With WC, we obtain for ordered YIn0.5Al0.5N2 (P3m1, No. 156) a ΔH_f of -1.26 eV/atom.
Calculations on TiSnS4 (P-3m1, No. 164) (+1.5% biaxial strain parallel to (0001)) with SOGGA11-X yield a theoretical smallest valence-to-conduction band gap at the same k-point of 3.065 eV.
With HSE06, we obtain for ordered CdS0.2Se0.6Te0.2 (R3m, No. 160) (-1.2% uniaxial deformation along [11-20]) a theoretical smallest valence-to-conduction band gap at the same k-point of 0.737 eV, a strain energy per atom of 0.630 meV atom⁻¹ and an axial stress under uniaxial loading (tensile positive) of -0.573 GPa.
Calculations on BaCu2O3 (Cmmm, No. 65) with MACE-MPA-0 (machine-learned potential) yield an average volume per atom of 15.5 Å³ per atom.
Calculations on ordered Mg0.25Cd0.75Te (P3m1, No. 156) (ε = +2% along [1-100], all other strain components zero) with r2SCAN (remark: without LO-TO splitting) yield a top zone-centre optical mode of 251 cm⁻¹.
Calculations on Rb2AuI (R-3m, No. 166) with PBEsol (remark: doubtful) yield a conduction-band effective mass of 0.49 m_0.
Calculations on LaCr2Si2C (P4/mmm) with LDA yield an average volume per atom of 13.9 Å³ per atom.
Calculations on ordered ZrSiTe0.5Se0.5 (P4mm, No. 99) (-2% biaxial strain parallel to (110)) with r2SCAN yield a lowest zone-centre optic mode frequency (negative when imaginary) of 87.26 cm⁻¹.
With PBEsol+U, we obtain for NaZnCdGaO4 (I-4) a total (electronic + ionic) dielectric constant of 8.5.
With PET-MAD-S 1.6 (machine-learned potential), we obtain for ZrHfZn (I4mm) a G_H of 32.07 GPa, an aggregate Young's modulus Y (VRH) of 86.71 GPa, a stiffness matrix element C11 of 136.1 GPa, a stiffness matrix element C12 of 55.62 GPa, a stiffness matrix element C13 of 99.15 GPa and a stiffness matrix element C33 of 119.4 GPa.
Calculations on Ba3NiO4 (R-3c, No. 167) (+1.2% uniaxial deformation along [11-20]) with PBEsol yield a largest on-site spin moment of 1.233 μ_B, a strain energy per atom of 0.834 meV atom⁻¹ and an axial stress under uniaxial loading (tensile positive) of 1.225 GPa.
With OFR2, we obtain for Pd3Ag2Sn (P2/m) a density of electronic states g(E) within roughly 0.4 eV on either side of the Fermi level of 0.298 states/eV per atom.
Calculations on Ca2SnPb3Te6 (C2, No. 5) with r2SCAN yield a ΔH_f of -0.92 eV/atom.
With MVS, we obtain for SnTiO3 (P2_1/m, No. 11) (remark: doubtful) a hole effective mass (harmonic mean over directions) of 1.119 m_0.
Calculations on Ta2NbN3 (P-62c, No. 190) with OFR2 yield a density of electronic states g(E) within roughly 0.4 eV on either side of the Fermi level of 0.130 states/eV per atom and an E_mix (ref. TaN and NbN, both P-62m) of -1.349 meV atom⁻¹.
With MACE-MPA-0 (machine-learned potential), we obtain for Ba2AlBiO6 (Fm-3m, No. 225) a lowest zone-centre optic mode frequency (negative when imaginary) of 94.51 cm⁻¹.
Calculations on PbHg5Se2Te4 (Cm, No. 8) (2 GPa) with PBEsol (remark: without LO-TO splitting) yield a top zone-centre optical mode of 188 cm⁻¹.
Calculations on WSTe (R3m, No. 160) with PBEsol on HSE06 bands + spin-orbit coupling yield a one-third of the trace of the electron mobility tensor at 300 K of 327.7 cm2/V·s, an in-plane (basal) electron mobility at 300 K of 351.2 cm2/V·s, a μ_e,∥c (300 K) of 280.6 cm2/V·s, a Tr(μ_h)/3 at T = 300 K of 166.3 cm2/V·s, a hole mobility within the (001) plane at 300 K of 205.0 cm2/V·s and a c-axis μ_p at 300 K of 88.79 cm2/V·s.
With BEEF-vdW, we obtain for SrAuSb (P-6m2, No. 187) (ε = +1.6% along [11-20], all other strain components zero) a theoretical bandgap energy of 0.00 eV.
With MS1, we obtain for HfZr3CN3 (Pmm2, No. 25) (remark: doubtful: the k-mesh, or the interpolation on it, may be too coarse) a density of electronic states g(E) within roughly 0.2 eV on either side of the Fermi level of 0.297 states/eV per atom.
With r2SCAN-L, we obtain for Ca2PtGaO6 (R-3) (at 4 GPa) a density of electronic states g(E) within roughly 0.2 eV on either side of the Fermi level of 0.529 states/eV per atom.
Calculations on Cs2LiAlCl6 (Fm-3m) (+2.25% biaxial strain in the (111) plane) with vdW-DF-cx yield a theoretical smallest valence-to-conduction band gap at the same k-point of 3.770 eV.
Calculations on CdZn2S3 (P6_3mc, No. 186) with optB88-vdW (remark: doubtful: it includes the strain energy of another functional's geometry) yield a ΔH_f of -0.85 eV/atom.
Calculations on AlTe (Fm-3m, No. 225) with WC yield a density of electronic states g(E) within roughly 0.2 eV on either side of the Fermi level of 0.459 states/eV per atom and an average Fermi velocity of 9.556 10⁵ m/s.
With LDA, we obtain for HfPt2S5Se (P3m1, No. 156) (remark: doubtful: it includes the strain energy of another functional's geometry) a ΔH_f of -0.85 eV/atom.
With PBEsol+SOC, we obtain for MnRuBi4 (P2/m, No. 10) (remark: not the ground state) a total magnetic moment per atom of 0.39 μB per atom.
With HSE06+D3(BJ), we obtain for Bi2SeTe2 (C2/m, No. 12) a theoretical bandgap energy of 0.40 eV. In experiments on Bi2SeTe2 (R-3m), the band gap is 0.3 eV.
Calculations on RbK4AgSb2 (R-3m, No. 166) with SevenNet-0+D3(BJ) (machine-learned potential) yield a stiffness matrix element C44 of 5.44 GPa and a Poisson's ratio (Voigt–Reuss–Hill average) of 0.305.
Calculations on B4NP2As (Cm, No. 8) with MACE-MPA-0 (machine-learned potential) yield an average volume per atom of 10.8 Å³ per atom.
Calculations on monoclinic Cu2GeS3 (Cc, No. 9) (+0.5% biaxial strain parallel to (010)) with GLLB-SC yield a theoretical smallest valence-to-conduction band gap at the same k-point of 0.941 eV. Measurements on unstrained Cu2GeS3 (Cc) find a band gap of 1.65 eV (powder, 295 K, quantum-efficiency edge).
With PET-OMAD-S (machine-learned potential), we obtain for Ga5N2As2Sb (R3m, No. 160) a B_0 of 77 GPa.
Calculations on Ca2ScC3 (Immm, No. 71) (lattice parameters set to Ca2ScO3 values) with HSE06 yield a theoretical bandgap energy of 0.00 eV.